DFT results

PbCuS2 [P4/mmm] / PBE / E_form: -0.07 eV atom⁻¹
SrTiO₃ [P3m1] / SCAN (remark: doubtful: it includes the strain energy of another functional's geometry) / E_form: -3.08 eV atom⁻¹ [expt.: SrTiO3 (Pm-3m): formation enthalpy = -1672.4 kJ/mol (298 K)]
Ba₃ZrSn₂O₉ [P4/mmm] / PBE / E_form: -2.58 eV atom⁻¹
AlB₇As₈ [Imm2] / PBE+D3(BJ) / E_form: 0.54 eV atom⁻¹
CdHgTe₂ [P3m1], 25% unlike-species pairs, P3m1 ordering / LDA (remark: doubtful: it includes the strain energy of another functional's geometry) / E_form: -0.21 eV atom⁻¹
InGa₃Se₂S₂ [P3m1] / TPSS (remark: doubtful: it includes the strain energy of another functional's geometry) / E_form: -0.57 eV atom⁻¹
Pb₃HfF₁₀ [Pmmm] / SevenNet-0 (machine-learned potential) / E_form: -2.78 eV atom⁻¹
Cs₄ZnHgCl₈ [Pm] / r2SCAN+rVV10 (remark: doubtful: it includes the strain energy of another functional's geometry) / E_form: -1.85 eV atom⁻¹
Pt2RuNiSi4 [Pm] / PBE / E_form: -0.62 eV atom⁻¹
η2-AlCu [C2/m] / r²SCAN / E_form: -0.24 eV atom⁻¹ [expt.: formation enthalpy = -9.8 kcal/mol (298 K)]
Ga3N2P [P3m1] / PET-MAD-S 1.6 (machine-learned potential) / E_form: -0.39 eV atom⁻¹
Y₂InGaO₆ [P6̄m2] / PBE / E_form: -2.65 eV atom⁻¹
G-phase Hf₆Ni₁₆Si₇ / PBE / E_form: -0.78 eV atom⁻¹
w-BN / PBE / E_form: -1.16 eV atom⁻¹ [expt.: formation enthalpy = -263.2 kJ/mol (powder, 298.15 K, fluorine bomb calorimetry)]
KNbO3 [R-3] / PBEsol / E_form: -2.60 eV atom⁻¹ [expt.: KNbO3 (orthorhombic perovskite, Amm2): formation enthalpy = -1336 kJ/mol (powder, 298 K, oxide melt solution calorimetry with thermochemical cycle)]
CaInAs [P6₃/mmc] / r²SCAN (remark: doubtful: it includes the strain energy of another functional's geometry) / E_form: -0.51 eV atom⁻¹
TlCaLaMoO₆ [F4̄3m] / PBE / E_form: -2.24 eV atom⁻¹
NbSSe [P3̄m1] / SCAN (remark: doubtful: it includes the strain energy of another functional's geometry) / E_form: -1.01 eV atom⁻¹
In₂NSb [R3m] / PBEsol / E_form: 0.13 eV atom⁻¹
Na₂TaNbO₆ [Pmm2] / PBE (remark: doubtful: it includes the strain energy of another functional's geometry) / E_form: -2.59 eV atom⁻¹
Ta₄VC₅ [I4/mmm] / PBE / E_form: -0.59 eV atom⁻¹
Re2SSeTe2 [P3m1] / vdW-DF (remark: doubtful: it includes the strain energy of another functional's geometry) / E_form: 0.19 eV atom⁻¹
Ga6AlN2As5 [Cm] / PBEsol+D3(BJ) / E_form: -0.30 eV atom⁻¹
TiCu [P6₃/mmc] / PBEsol / E_form: 0.09 eV atom⁻¹ [expt.: TiCu (P4/nmm): formation enthalpy = -22.2 kJ/mol (powder, calorimetry)]
NbW2Al [Fm-3m] / PBE / E_form: 0.14 eV atom⁻¹
BaSrPI [R3m] / PBE / E_form: -1.66 eV atom⁻¹
WNbS₂Te₂ [P6̄m2] / PET-OMAD-S (machine-learned potential) (remark: doubtful: it includes the strain energy of another functional's geometry) / E_form: -0.58 eV atom⁻¹
In₅SbSe₂Te₇ [P3m1] / rVV10 / E_form: -0.25 eV atom⁻¹
Sn₄Ge₃C₃ [Imm2] / PBEsol / E_form: 0.68 eV atom⁻¹
MgCdPb₂O₄ [Pm] / PBEsol (remark: doubtful: it includes the strain energy of another functional's geometry) / E_form: -1.37 eV atom⁻¹
YScLa₂O₆ [P2₁/c] / MACE-MPA-0 (machine-learned potential) / E_form: -3.65 eV atom⁻¹
LaSc₂F₉ [Cmmm] / PBEsol / E_form: -3.94 eV atom⁻¹